Simulation summary

InB3N2Sb2 (Pmm2, No. 25), using the InB3N2As2 cell parameters by TM → computed band gap 0.0 eV
InAl3P4 (Amm2, No. 38), -1% equibiaxial strain in (100) by OFR2 → energy relative to the unstrained cell 1.876 meV/atom, mean in-plane stress, positive in tension -1.651 GPa
PN2Cl5 (P1, No. 1) by PBEsol+D3 (remark: doubtful) → electron effective mass 3.06 electron masses
Mn2AlB2 MAB phase (Cmmm, No. 65), up-up-down magnetic order by OFR2 (remark: doubtful: it includes the strain energy of another functional's geometry) → energy relative to the parallel start -1.780 meV per Mn atom
W3Ru2Ni (P4/mmm, No. 123) by PET-OMat-S (machine-learned potential) → lowest optical phonon at the zone centre (negative if imaginary) 78.01 cm⁻¹
Cu5In2 (Cccm, No. 66), using the Ag5In2 cell parameters by WC (remark: doubtful: a control may not isolate what it is meant to, or may not be quite as described) → density of states within about 0.4 eV of the Fermi level 0.355 states/eV per atom
PtZn2Si (P6_3/mmc, No. 194) by DFT-r2SCAN (remark: doubtful: the k-mesh, or the interpolation on it, may be too coarse) → density of states within about 0.2 eV of the Fermi level 0.207 states/eV per atom
KRbCd2Ir2Cl12 (C2, No. 5), -1% uniaxial deformation along [100] by GLLB-SC → computed band gap 3.8 eV
Mg2SnCdSe4 (C2/m) by PET-OMat-S+D3(BJ) (machine-learned potential) → shear modulus (Hill average) 33.89 GPa, Young's modulus (Hill average) 86.18 GPa, Poisson's ratio (Hill average) 0.271, longitudinal speed of sound in a polycrystal 4.426 km/s, transverse speed of sound in a polycrystal 2.479 km/s, elastic Debye temperature 291.4 K
TaNi6Ge (P4/mmm) by PET-OMat-S (machine-learned potential) → elastic constant C44 101.8 GPa, Poisson's ratio (Hill average) 0.313, longitudinal speed of sound in a polycrystal 5.376 km/s, transverse speed of sound in a polycrystal 2.806 km/s, elastic Debye temperature 409.7 K
Rh2AlInO8 (P-1) by PET-OMat-S (machine-learned potential) (remark: without LO-TO splitting) → highest zone-center phonon 687 cm⁻¹
Ge-III by SevenNet-0 (machine-learned potential) → elastic constant C44 8.48 GPa, Poisson's ratio (Hill average) 0.392, Vickers hardness (empirical estimate) 1.386 GPa, longitudinal speed of sound in a polycrystal 3.036 km/s, transverse speed of sound in a polycrystal 1.278 km/s, elastic Debye temperature 154.8 K; vs observed: Ge (Fd-3m): Poisson's ratio 0.207 (isotropic average of measured elastic constants), microindentation hardness 800 kgf/mm² (single crystal), longitudinal speed of sound 5.41 km/s; Ge (cubic, Fd-3m): transverse speed of sound 3.207 km/s (0 K); Ge (diamond structure, Fd-3m): Debye temperature 370 K (approximate value)
WCo2Al3 (P4/mmm, No. 123) by DFT-PBEsol → elastic constant C33 212.5 GPa, elastic constant C44 126.3 GPa, Poisson's ratio (Hill average) 0.303, longitudinal speed of sound in a polycrystal 6.105 km/s, transverse speed of sound in a polycrystal 3.243 km/s, elastic Debye temperature 464.2 K
Sc2BiSbS6 (Cm, No. 8) by r2SCAN+D3(BJ) → mean distance from the S site to its first shell of neighbours 2.711 Å
Ru2Ir3Co (Amm2), -2% uniaxial strain along [100] by DFT-PBEsol → longest distance from Ir to its first shell of neighbours 2.773 Å, mean transverse strain 0.558 %
MgGa2O4 (Pnma, No. 62), sheared by +2.25% between the [100] and [010] axes by PET-OMAD-S (machine-learned potential) → energy relative to the unstrained cell 0.827 meV/atom, shear stress 1.231 GPa
Sr2PtO2F2 (I4/mmm, No. 139) by SevenNet-l3i5 (machine-learned potential) → shear modulus (Hill average) 42.68 GPa, Young's modulus (Hill average) 111.3 GPa, elastic constant C11 203.1 GPa, elastic constant C12 114.8 GPa, elastic constant C13 41.28 GPa, elastic constant C33 115.9 GPa
La2Ir4GaSn3 (P-4m2, No. 115) by TASK → computed band gap 0.0 eV
Y2C3N6 (C2/m, No. 12), +2.4% (001) biaxial strain, out-of-plane dimension fixed by SCAN → electron effective mass 0.80 electron masses
SrTlO6I (P312, No. 149), -3% uniaxial deformation along [1-100] by SOGGA11 → energy relative to the unstrained cell 4.788 meV/atom, uniaxial stress, positive in tension -2.883 GPa
BeAg2GeTe3S (P1, No. 1), using the BeAg2SnTe3S cell parameters by DFT-HSE06 → mean distance to the nearest neighbour 2.428 Å, mean distance from the Ge site to its 4 nearest neighbours 2.555 Å
ZnHg3S4 (R3m) by OFR2 (remark: doubtful: it includes the strain energy of another functional's geometry) → formation energy -0.4 eV per atom
ScMnGe (P-62m, No. 189) by DFT-PBEsol → density of states within about 0.2 eV of the Fermi level 0.515 states/eV per atom, spin polarisation near the Fermi level -22.09 %, shear modulus (Hill average) 76.86 GPa, Young's modulus (Hill average) 190.5 GPa, elastic constant C11 230.2 GPa, elastic constant C12 66.35 GPa
RbDyO2 (R-3m, No. 166) by SevenNet-0 (machine-learned potential) → volume 18 Å³ per atom; vs observed: volume 16.96 Å³/atom (diffraction)
Ga2B5N6P (R3m), +1% biaxial strain in the (0001) plane by DFT-r2SCAN → energy relative to the unstrained cell 2.510 meV/atom, mean in-plane stress, positive in tension 5.376 GPa
C26H12Se8 (P-1, No. 2), using the C26H12S8 cell parameters by TM → electron effective mass 2.57 electron masses
CsMnOsO6 (P-31m, No. 162) by WC → density of states within about 0.4 eV of the Fermi level 0.406 states/eV per atom, spin polarisation near the Fermi level 22.84 %, largest spin moment on one atom 1.791 μB
antiperovskite Sc3InN (Pm-3m, No. 221) by DFT-HSE06 → Poisson's ratio (Hill average) 0.183, longitudinal speed of sound in a polycrystal 6.918 km/s, transverse speed of sound in a polycrystal 4.311 km/s, elastic Debye temperature 543.6 K
Sc2NO (R-3m, No. 166) by SevenNet-l3i5 (machine-learned potential) → lowest optical phonon at the zone centre (negative if imaginary) 167.5 cm⁻¹
LuZrSi2 (Amm2, No. 38) by r2SCAN+D3(BJ) → density of states within about 0.2 eV of the Fermi level 0.383 states/eV per atom, mean Fermi velocity 4.338 10⁵ m/s
Ti2Nb3Ru5 (P4/mmm, No. 123), sheared by +3% between the [001] and [110] axes by DFT-HSE06 → density of states within about 0.2 eV of the Fermi level 0.671 states/eV per atom, energy relative to the unstrained cell 3.466 meV/atom, shear stress 2.445 GPa
4H-GeC (P6_3mc, No. 186), -4.5% uniaxial deformation along [0001] by DFT-HSE06 → computed band gap 2.5 eV